{"formula": "cubic palladium disulfide", "sg": "Pa-3", "case": "using the PdSe2 cell parameters", "xc": "SevenNet-0 (machine-learned potential)", "elastic stiffness c11 [GPa]": -136.3, "elastic stiffness c12 [GPa]": 152.8, "elastic stiffness c44 [GPa]": 8.84}
{"formula": "tetragonal CoAl4", "sg": "I4/m", "case": "uniaxial [001] strain of +0.8%", "xc": "PET-OMat-S (machine-learned potential)", "atomic volume [Å3/atom]": 14.2}
{"formula": "CaMgF4", "sg": "P4/mmm", "case": "-2% biaxial strain in the (100) plane", "xc": "PBE", "computed energy gap [eV]": 6.27}
{"formula": "PbZrO3", "sg": "Pm-3m", "case": "on the lattice of PbTiO3", "xc": "GLLB-SC", "electron effective mass [m_0]": 0.30}
{"formula": "trigonal Al3N2P", "sg": "P3m1", "xc": "PBEsol", "remark": "doubtful", "c-axis resistivity–mean free path product [10⁻¹⁶ Ω m²]": 50.79}
{"formula": "ZrRu6Ge3Si3", "sg": "P-6m2", "xc": "r2SCAN", "formation energy per atom [eV atom⁻¹]": -0.27}
{"formula": "rhombohedral Pb6SnSe7", "sg": "R-3", "xc": "PBE", "remark": "without LO-TO splitting", "maximum zone-center phonon frequency (no LO-TO splitting) [cm-1]": 128}
{"formula": "Heusler Co2MnSi", "xc": "PET-OMat-S (machine-learned potential)", "lowest optical phonon frequency at Γ (imaginary shown as negative) [cm-1]": 241.9}
{"formula": "rhombohedral In5Sn", "sg": "R32", "case": "-2% isotropic strain within the (0001) plane", "xc": "PBE+SOC", "atomic volume [Å3/atom]": 27.6}
{"formula": "CdZn4S5", "sg": "R3m", "xc": "mBJ", "electron effective mass [m_0]": 0.29}
{"formula": "rhombohedral chromium(III) chloride", "sg": "R-3", "case": "uniaxial [11-20] strain of -2.25%", "xc": "vdW-DF-C09", "largest atomic spin magnetic moment [μB]": 2.816, "measured": "unstrained CrCl3 (R-3): ordered moment 2.86 μB (single crystal, for Cr, 5.5 K, single-crystal neutron diffraction)"}
{"formula": "trigonal ReMoSSe3", "sg": "P3m1", "xc": "rev-vdW-DF2", "electronic DOS in a window of about ±0.2 eV centered on the Fermi energy [states/eV per atom]": 0.498}